* chalcopyrite cadmium tin diphosphide in I-42d, sheared by +4.5% between the [001] and [100] axes: MACE-MPA-0 (machine-learned potential) (remark: without LO-TO splitting) highest Γ-point phonon frequency 315 cm^-1
* Mg2Hg3Se3Te2 in R3m, (0001) in-plane biaxial strain of -1.5%: PBEsol E(ε) − E(0) 3.277 meV/atom, mean in-plane stress σ∥ (positive = tensile) -1.166 GPa
* Mg3ZnSe4 in R-3m: PBEsol calculated energy gap 0.8 eV
* BaCaScTaO6 in F-43m: r2SCAN theoretical density 6.177 g/cm^3, average nearest-neighbor distance 2.170 Å, a 8.128 Å, Ba–neighbour distance averaged over the 12 closest atoms 2.874 Å, Ca–neighbour distance averaged over the 12 closest atoms 2.874 Å
* In2Al5As4Bi3 in R3m, -0.8% uniaxial strain along [1-100]: HISS calculated energy gap 0.0 eV
* TiAgB in Cmcm, (100) in-plane biaxial strain of -2.4%: PBEsol minimum optical phonon frequency ω_min at the Γ point (imaginary modes negative) 157.6 cm^-1
* FrCdCl3 in P63/mmc: PBEsol formation energy per atom -1.5 eV/atom
* CdI2-type palladium ditelluride, -1.5% [0001] uniaxial strain: r2SCAN mean atomic volume 25 Å3/atom [experiment: unstrained PdTe2 (P-3m1): volume 23.90 Å³/atom (113 K, diffraction)]
* AlB2-type chromium diboride, (11-20) in-plane biaxial strain of +2.25%, no out-of-plane cell relaxation: SOGGA (remark: without LO-TO splitting) highest Γ-point phonon frequency 919 cm^-1
* BeHg2Cd2S5 in Imm2: PBEsol aggregate shear-wave velocity VS 1.879 km/s, Debye characteristic temperature from elastic data 223.1 K
* Hf2Pb in I4/mcm: r2SCAN+SOC density of electronic states g(E) within roughly 0.2 eV on either side of the Fermi level 0.361 states/eV per atom
* Be2PN3 in Cmc2_1: MACE-MPA-0 (machine-learned potential) incompressibility 209 GPa
* MoPtNi2 in I4/mmm: GAM density of electronic states g(E) within roughly 0.2 eV on either side of the Fermi level 0.872 states/eV per atom, mean Fermi velocity ⟨vF⟩ 3.119 10⁵ m/s, relative total energy (I-4m2 phase taken as zero) 43.49 meV/atom
* NiMn in R-3m: r2SCAN density of electronic states g(E) within roughly 0.2 eV on either side of the Fermi level 1.198 states/eV per atom, mean Fermi velocity ⟨vF⟩ 2.150 10⁵ m/s, spin polarization near the Fermi level -49.13 %, highest spin moment of any atom 3.415 Bohr magnetons
* CuZn2Ga in P4/mmm: vdW-DF3-opt1 formation energy per atom 0.0 eV/atom
* In3BNSb3 in R3m: r2SCAN+SOC mean atomic volume 25 Å3/atom
* Sr2PdAgN in P4/mmm: r2SCAN bulk resistivity at room temperature 27 μΩ-cm
* GdGaO3 in R-3c, on the lattice of GdAlO3: HSE06 net magnetic moment μ 1.4 μB per atom
* In4Bi in P-3m1: PBEsol density of electronic states g(E) within roughly 0.2 eV on either side of the Fermi level 0.431 states/eV per atom
* RbYTe2 in R-3m: MS2 calculated energy gap 1.6 eV
* MgLaScCd in F-43m, +2% [100] uniaxial strain, lateral dimensions fixed: HSE06 minimum optical phonon frequency ω_min at the Γ point (imaginary modes negative) 89.81 cm^-1
* Tl2SiCl6 in Fm-3m: PET-OMat-S (machine-learned potential) minimum optical phonon frequency ω_min at the Γ point (imaginary modes negative) 21.79 cm^-1
* Ge4SSe3 in R-3m: rev-vdW-DF2 (remark: doubtful: it includes the strain energy of another functional's geometry) formation energy per atom -0.3 eV/atom
* Sn3Ge3S3TeSe2 in Cm: r2SCAN Te–neighbour distance averaged over the 3 closest atoms 2.852 Å, Se–neighbour distance averaged over the 3 closest atoms 2.630 Å